DFT results

r²SCAN run on TiNi9Ge2 (Cmmm) finished: V/N = 11.1 Å³ per atom
r²SCAN run on Hf2AlN MAX phase (P63/mmc) finished: V/N = 15.6 Å³ per atom
GGA-PBEsol run on Sc6Mg2O (Fm-3m) finished: V/N = 20.3 Å³ per atom
r²SCAN run on MnFe5Rh2 (Pn-3m) finished: V/N = 12.9 Å³ per atom
r²SCAN run on DyNi2Si (R-3m) finished: V/N = 15.7 Å³ per atom
r²SCAN run on PbHg3CdZn4Sn3O16 (P1) finished: V/N = 13.2 Å³ per atom
r²SCAN run on normal spinel Mg2SnO4 (Fd-3m) finished: V/N = 11.2 Å³ per atom
GGA-PBEsol run on CaNb2O4 (Pbcm) finished: V/N = 12.4 Å³ per atom; vs lab value: volume 12.55 Å³/atom (diffraction)
r²SCAN run on KLaO2 (R-3m) finished: V/N = 18.6 Å³ per atom; vs lab value: volume 18.49 Å³/atom (diffraction)
r²SCAN run on orthorhombic BeSiN2 finished: V/N = 8.3 Å³ per atom; vs lab value: volume 8.36 Å³/atom (diffraction)
r²SCAN run on CaCdHf2O6 (P2_1/m) finished: V/N = 12.6 Å³ per atom
r2SCAN+rVV10 run on B6P (R-3m) finished: V/N = 8.7 Å³ per atom
r²SCAN run on Na4AlSi7ON11 (P3_1) finished: V/N = 10.6 Å³ per atom
r²SCAN run on ε-NiIn (P6/mmm) finished: V/N = 17.0 Å³ per atom
r²SCAN run on Sc6ON2 (P-3m1) finished: V/N = 15.8 Å³ per atom
r²SCAN run on FeB-type YPt (Pnma) finished: V/N = 22.1 Å³ per atom
r²SCAN run on ordered CaMg0.5Cd0.5ZrTiO6 (P4_2) finished: V/N = 11.7 Å³ per atom
r²SCAN run on chalcopyrite BeGeN2 finished: V/N = 9.2 Å³ per atom
r²SCAN run on Zr8Te (P-6m2) finished: V/N = 23.0 Å³ per atom
r2SCAN+rVV10 run on Ba3LaN2Br (R3m) finished: V/N = 29.4 Å³ per atom
r²SCAN run on olivine-type BeAl2O4 finished: V/N = 8.1 Å³ per atom; vs lab value: volume 8.14 Å³/atom (diffraction)
r²SCAN run on DyScRu2Os2Si2C2 (Amm2) finished: V/N = 14.6 Å³ per atom
r²SCAN run on Hf7SiO16 (F-43m) finished: V/N = 10.8 Å³ per atom
r²SCAN run on ZrTa3Re4 (Im-3m) finished: V/N = 16.6 Å³ per atom
r²SCAN run on Mn2FeCoNi2 (P4mm) finished: V/N = 12.1 Å³ per atom
r²SCAN run on zincblende MgS finished: V/N = 22.7 Å³ per atom; vs lab value: MgS (Fm-3m): volume 17.61 Å³/atom (diffraction)
r²SCAN run on Ti3In (Pm-3n) finished: V/N = 18.1 Å³ per atom
r²SCAN run on Ru3ZnGaAl (P4mm) finished: V/N = 13.4 Å³ per atom
r²SCAN run on Fe2Co6H (Fm-3m) finished: V/N = 10.1 Å³ per atom
r²SCAN run on NH4NaLi2Lu3Be2F17 (R3) finished: V/N = 10.9 Å³ per atom
r2SCAN+U run on La3CuO6 (P2/m) finished: V/N = 14.9 Å³ per atom
r²SCAN run on MgHf2InB4 (Pmm2) finished: V/N = 12.8 Å³ per atom